Simulation summary

compound  symmetry  system  theory  remark  result  measured
monoclinic ordered In0.5Al0.5Sb0.125As0.875  #3  -  r2SCAN+rVV10  -  elastic shear modulus 35 GPa; Young's modulus 88 GPa  -
Cs3AuI2  Amm2  -  HSE06  -  calculated smallest direct band-gap energy Eg,dir 3.22 eV  -
SrPdF4  I4/mcm  (110) surface  r²SCAN  -  γ_surf 0.63 J/m^2  -
1T-cobalt diselenide  -  -  r²SCAN  -  mass density 6.58 g/cm^3; ΔE vs. competing phases 50 meV/atom; cohesion energy 3.55 eV per atom; density of states at the Fermi level 0.55 per eV per atom  CoSe2 (Pa-3): density 7.1618 g/cm³ (300 K)
(1 1 3)-oriented orthorhombic Ti3Ru6AlSi2 surface  #70  -  r²SCAN  -  γ_surf 2.98 J/m^2  -
tetragonal lead(II) oxide  #129  -  r²SCAN  -  mean atomic volume 21.2 Å³ per atom  volume 19.88 Å³/atom (300 K, diffraction)
trigonal Ni2Ir5Pt2  #164  -  r²SCAN  -  site magnetic moment (max.) 0.95 Bohr magnetons; spontaneous magnetization 0.00 T; magnitude of the spin polarisation P at the Fermi energy 0.00 %; energy gain of the FM state over the most stable alternative spin configuration -13 meV per magnetic atom  -
trigonal Ni2CuAl  #164  -  r²SCAN  -  E_f -0.35 eV per atom  Ni2CuAl (alloy, Pm-3m): formation enthalpy -155.6 kJ/mol (high-temperature direct reaction calorimetry)
triclinic CsAgSn15Te15  #1  -  r2SCAN+rVV10  -  mass density 6.31 g/cm^3; cohesion energy 3.20 eV per atom  -
triclinic K12BaY13SbS25  #1  -  HSE06  -  calculated Eg (with SOC) 1.85 eV  -
orthorhombic BaYAgTe3  #63  -  HSE06  -  calculated bandgap 1.36 eV  -
triclinic OsSi2P4  #1  -  r²SCAN  -  mass density 5.37 g/cm^3; ΔE vs. competing phases 5 meV/atom; cohesion energy 4.83 eV per atom  -
Ga2O3  Pnma  -  HSE06  -  calculated smallest direct band-gap energy Eg,dir 4.27 eV  Ga2O3 (β, monoclinic, C2/m): smallest direct gap 4.76 eV
Ti2FeCo3Ga2  Pn-3m  -  r²SCAN  -  bulk modulus 161 GPa  -
trigonal Ni2AlSi2  #164  -  r²SCAN  -  mass density 5.32 g/cm^3; ΔE vs. competing phases 97 meV/atom; cohesion energy 4.87 eV per atom; density of states at the Fermi level 0.24 per eV per atom  -
tetragonal Sc3AlTe4Se2  #141  -  r2SCAN+rVV10  -  mass density 4.90 g/cm^3; ΔE vs. competing phases 57 meV/atom; cohesion energy 4.50 eV per atom  -
tetragonal TaW2Ge  #129  -  r²SCAN  -  elastic shear modulus 121 GPa; Young's modulus 308 GPa  -
Y2Zn3N4  P21/m  -  r²SCAN  -  E_f -0.88 eV per atom  -
rhombohedral gallium telluride  #160  gap: HSE06, wavelength: 589, thickness: 500  r2SCAN with independent particles and HSE06's gap  -  variation of the optical absorption onset with polarisation 0.88 eV; absorption coefficient at 589 nm 1.03 per μm; theoretical maximum solar cell efficiency for a film 500 nm thick 15.1 %; independent-particle electronic dielectric constant 8.33  GaTe (C2/m): electronic permittivity 6.2
trigonal Ca6Zn15Sb14  #143  no spin  HSEsol  -  E_f -0.46 eV per atom  -
tetragonal Nd2Ni2In  #141  -  r²SCAN  4f moments left out  magnetic moment 0.00 μB/atom  -
trigonal indium(I) selenide  #164  -  r2SCAN+rVV10  -  mean atomic volume 26.7 Å³ per atom  -
orthorhombic CaLaGe3  #63  -  PBEsol  -  magnetic moment 0.00 μB/atom  -
triclinic Gd8Lu4Al17Si3O45N3  #1  -  HSE06  -  calculated smallest direct band-gap energy Eg,dir 4.48 eV; calculated Eg (with SOC) 4.43 eV  -